With vdW-DF-C09, we obtain for SnSbF5 (P1, no. 1) (remark: doubtful) a reciprocal of the direction-averaged inverse hole effective mass of 3.687 m₀.
With DFT-PBEsol, we obtain for Ga3AlNBi3 (Pmm2) a formation enthalpy of 0.11 eV per atom.
With r2SCAN+D3(BJ), we obtain for cubic NO2 (Im-3) an electron effective mass m* of 4.55 m₀.
Calculations on Cr3Hf2Ta3C8 (P2/m) with HSE12s yield a calculated energy band gap of 0.00 eV.
Calculations on RuPb2 (P4/mmm, no. 123) with DFT (LDA) yield a frequency of the lowest Γ-point optical mode (negative values denote imaginary frequencies) of 53.71 1/cm.
Calculations on N (P6_3/mmc, no. 194) (at a pressure of 1 GPa) with r2SCAN+D3(BJ) yield a V/N of 17.3 Å3/atom.
Calculations on Ge3S5Se (R3, no. 146) with rev-vdW-DF2 yield a formation enthalpy of -0.29 eV per atom.
With DFT-PBEsol, we obtain for Ag3TlZrS4 (P-43m) a reciprocal of the direction-averaged inverse hole effective mass of 0.747 m₀, a Hill-averaged shear modulus G_H of 6.06 GPa, a polycrystalline Young's modulus (Hill) of 17.34 GPa, a C11 of 68.33 GPa and a C12 of 28.60 GPa.
With DFT-HSE06, we obtain for KAlSe2 (I4/mcm, no. 140) (remark: doubtful: it includes the strain energy of another functional's geometry) a formation enthalpy of -1.26 eV per atom.
With WC, we obtain for BaPdF5 (Immm) (+1% biaxial strain in the (001) plane) a DOS within ~0.2 eV of E_F of 0.090 states/eV per atom.
With DFT-r2SCAN, we obtain for ZnMoN2 (P6_3mc, no. 186) a V/N of 10.5 Å3/atom.
With DFT-HSE06, we obtain for Zr3Nb3Ir2 (Pmm2) (+3.38% shear strain between [100] and [001]) a calculated energy band gap of 0.00 eV.
Calculations on Ca3HgO (Pm-3m, no. 221) with DFT-PBEsol (remark: doubtful) yield a Hill-averaged shear modulus G_H of 34.54 GPa, a polycrystalline Young's modulus (Hill) of 85.69 GPa, a C11 of 87.12 GPa, a C12 of 38.95 GPa, a ν_H of 0.240 and an aggregate compressional wave velocity V_P of 4.446 km s⁻¹.
Calculations on fergusonite GdNbO4 with SevenNet-l3i5 (machine-learned potential) yield a formation enthalpy of -3.07 eV per atom.
With vdW-DF2, we obtain for MoSe2 (C2/m, no. 12) (+0.75% equibiaxial strain in (100)) an E_strain of 1.141 meV per atom and an average of the two in-plane principal stresses (tension taken as positive) of 1.116 GPa.
With WC, we obtain for Ti3CrCN (Amm2, no. 38) (parallel spins) a DOS within ~0.4 eV of E_F of 0.601 states/eV per atom, an electron spin polarization in an energy window around E_F of -1.98 % and a largest local magnetic moment (spin contribution) of 0.382 Bohr magnetons.
With DFT-r2SCAN, we obtain for Pt5Si2 (C2/c, no. 15) a DOS within ~0.4 eV of E_F of 0.346 states/eV per atom.
Calculations on C20H20F6O4PS12 (P-1, no. 2) (at a pressure of 1.5 GPa) with r2SCAN+D3(BJ) (remark: without LO-TO splitting) yield a highest phonon wavenumber at q = 0 (without LO–TO splitting) of 3185 1/cm.
Calculations on ZrPd6Bi (P4/mmm) with PET-MAD-S 1.6 (machine-learned potential) yield a V/N of 16.8 Å3/atom.
With DFT-r2SCAN, we obtain for Sc3AlO6 (R3, no. 146) (at a pressure of 9 GPa) an a-axis length of 5.152 Å, a c-axis length of 13.58 Å, a crystallographic density D_x of 4.117 g/cc, an average nearest-neighbor distance of 1.945 Å and a mean distance d_avg of the 6 nearest atoms from the Sc site of 2.104 Å.
With GLLB-SC, we obtain for BeCd6Se7 (R3, no. 146) an electron effective mass m* of 0.12 m₀.
Calculations on Cu2C3S3 (P-1, no. 2) (at a pressure of 12 GPa) with DFT-PBEsol yield a V/N of 11.6 Å3/atom.
With mTASK, we obtain for ordered Sr0.5Ca0.5RuO3 (P4/mmm, no. 123) (cell parameters taken from SrCaSn2O6) a magnetic moment per atom of 0.52 μB/atom.
With DFT-PBEsol, we obtain for Zn2MnPN4 (Amm2, no. 38) an a-axis length of 6.291 Å, a length of lattice vector b of 6.298 Å, a c-axis length of 8.502 Å, a crystallographic density D_x of 5.377 g/cc and an average nearest-neighbor distance of 1.782 Å.
With rev-vdW-DF2, we obtain for GeW4Se10 (P-3m1) a calculated energy band gap of 0.00 eV.
Calculations on IrSiP (Pmn2_1, no. 31) (+0.75% equibiaxial strain in (010)) with DFT-r2SCAN yield an a-axis length of 2.889 Å, a length of lattice vector b of 5.263 Å, a c-axis length of 6.062 Å, a crystallographic density D_x of 9.054 g/cc, an average nearest-neighbor distance of 2.325 Å and a shortest Si–neighbor distance in the first coordination shell of 2.300 Å.
Calculations on TaW3Mo4Ru4Pt4 (Immm) (-1.5% biaxial strain in the (001) plane) with DFT-r2SCAN yield an a-axis length of 7.706 Å, a length of lattice vector b of 7.712 Å, a c-axis length of 7.935 Å, a crystallographic density D_x of 16.20 g/cc, an average nearest-neighbor distance of 2.708 Å and a shortest W–neighbor distance in the first coordination shell of 2.684 Å.
With DFT-PBEsol, we obtain for D019 Fe3Ga (-2% equibiaxial strain in (0001)) a DOS within ~0.2 eV of E_F of 0.834 states/eV per atom, an electron spin polarization in an energy window around E_F of 16.64 %, a largest local magnetic moment (spin contribution) of 2.073 Bohr magnetons, an E_strain of 12.35 meV per atom and an average of the two in-plane principal stresses (tension taken as positive) of -8.252 GPa. In experiments on unstrained Fe3Ga (Fm-3m), the ordered moment is 1.7 μB (for Fe).
Calculations on KHF2 (P6_3/mmc, no. 194) with DFT-HSE06 yield a V/N of 17.4 Å3/atom. Experimentally, KHF2 (I4/mcm) has a volume of 13.68 Å³/atom (diffraction).
Calculations on LiHg2TlS4 (I-42m) with PBEsol+D3(BJ) yield a frequency of the lowest Γ-point optical mode (negative values denote imaginary frequencies) of 31.80 1/cm.
With BEEF-vdW, we obtain for Mg3Cd2ZnS6 (P-4m2, no. 115) a V/N of 23.8 Å3/atom.
With HSE03, we obtain for Y4SnBiS2 (P2/m, no. 10) a DOS within ~0.2 eV of E_F of 0.329 states/eV per atom.